Simulation summary

| Compound | Space group | Case | Theory | Calculated Eg^dir [eV] | observed |
|---|---|---|---|---|---|
| BYNO (Ba2YNbO6) | - | (110)-oriented film, around 9 Å in thickness | HSE06 | 3.553 | - |
| orthorhombic ordered Sn0.5Ge0.5O2(1 0 0) surface | Cmmm | thickness t = 16.3 Å | PBE | 0.587 | - |
| monoclinic Pb4SSe2Te | Cm | free-standing 2D crystal, 2-layer slab | HSE06@PBE | 1.296 | - |
| rhombohedral cesium hexafluoroarsenate (CsAsF6) | R-3 | (11-20) surface, thickness t = 3.7 Å | HSE06@PBE | 8.374 | - |
| tetragonal ordered K0.4Na0.6Cl(1 0 0) surface | I4/mmm | thickness t = 6.3 Å | PBEsol | 4.086 | - |
| tetragonal Cd3SeTe2(1 0 0) surface | I-4m2 | thickness t = 4.5 Å | AM05 | 2.107 | - |
| 4H-tin disulfide | - | free-standing 2D crystal, 4-layer slab | HSEsol | 2.273 | bulk SnS2 (P-3m1): smallest direct gap 2.88 eV (optical measurement) |
| monoclinic ordered Zr0.5Ti0.5O2(0 0 1) surface | P2/c | thickness t = 10.2 Å | HSE06 | 3.887 | bulk Zr0.5Ti0.5O2 (alloy, Pbcn): band gap 3.65 eV (diffuse reflectance at room temperature) |
| trigonal CaMg2Bi2(0001) surface | P-3m1 | thickness t = 22.8 Å | PBE0@PBE | 1.791 | - |
| monoclinic ZrSnS4 | P2/m | free-standing 2D crystal, 1L nanosheet | r2SCANh | 1.836 | - |
| wurtzite indium nitride(10-10) surface | - | thickness t = 9.3 Å | rSCAN | 0.476 | bulk InN (wurtzite, P63mc): band gap 0.7 eV (298 K, approximate) |
| monoclinic InGaSeTe | Cm | free-standing 2D crystal, 2-layer slab | optB88-vdW | 0.908 | - |
| ferroelectric lithium tantalate | - | - | HSE06@PBE | 5.677 | smallest direct gap 4.9 eV (298 K) |
| trigonal Zn3SeTe2(11-20) surface | P3m1 | thickness t = 6.4 Å | RPBE+D3 | 1.909 | - |
| gallite (copper gallium sulfide) | - | (1 1 0) surface, thickness t = 5.7 Å | PBE | 1.346 | bulk CuGaS2 (chalcopyrite, I-42d): band gap 2.4 eV (direct) |
| orthorhombic In2AlAs2Sb(0 1 0) surface | Imm2 | thickness t = 8.6 Å | HSE06 | 1.367 | - |